At the DFT-r2SCAN level, Co2VTa in P2_1/m shows a mean atomic volume of 13.0 Å³/atom.
Experiment gives MnB (Pnma) a volume of 8.58 Å³/atom (diffraction). According to HISS, MnB (manganese monoboride) in I4_1/amd (remark: doubtful) has a mean atomic volume of 9.6 Å³/atom.
According to DFT-PBEsol, In7P6Sb in R3m has a mean atomic volume of 26.6 Å³/atom.
According to BEEF-vdW, GaPd9Sc2 in P4/mmm has a mean atomic volume of 16.1 Å³/atom.